DFT results

| Crystal | Space group | experiment | Theory | V/N [Å3/atom] |
|---|---|---|---|---|
| FeTa2S6 | P-31m, No. 162 | - | DFT-r2SCAN | 19 |
| Mg2Nb2O7 | P21/c | - | DFT-r2SCAN | 11 |
| BaPd2Sb2 | P4/nmm, No. 129 | - | DFT-r2SCAN | 25 |
| Cu3Al | Pmmn | - | revTPSS | 12 |
| MnCu4Sn | F-43m, No. 216 | - | DFT-r2SCAN | 14 |
| Mg2Pd5 | C2/m, No. 12 | - | DFT-r2SCAN | 15 |
| BaInAlTe4 | I222, No. 23 | - | r²SCAN+rVV10 | 36 |
| Bi2WO6 | Aea2, No. 41 | Bi2WO6 (Pca21): volume 13.55 Å³/atom (diffraction) | r²SCAN+U | 14 |
| Sc2V3O8 | C2/m, No. 12 | - | DFT-HSE06 | 11 |
| VWO4 | Pbcn, No. 60 | - | r²SCAN+U | 11 |
| NbV2O6 | Amm2, No. 38 | - | r²SCAN+U | 11 |
| K2LiMnH6 | Fm-3m, No. 225 | - | DFT-r2SCAN | 12 |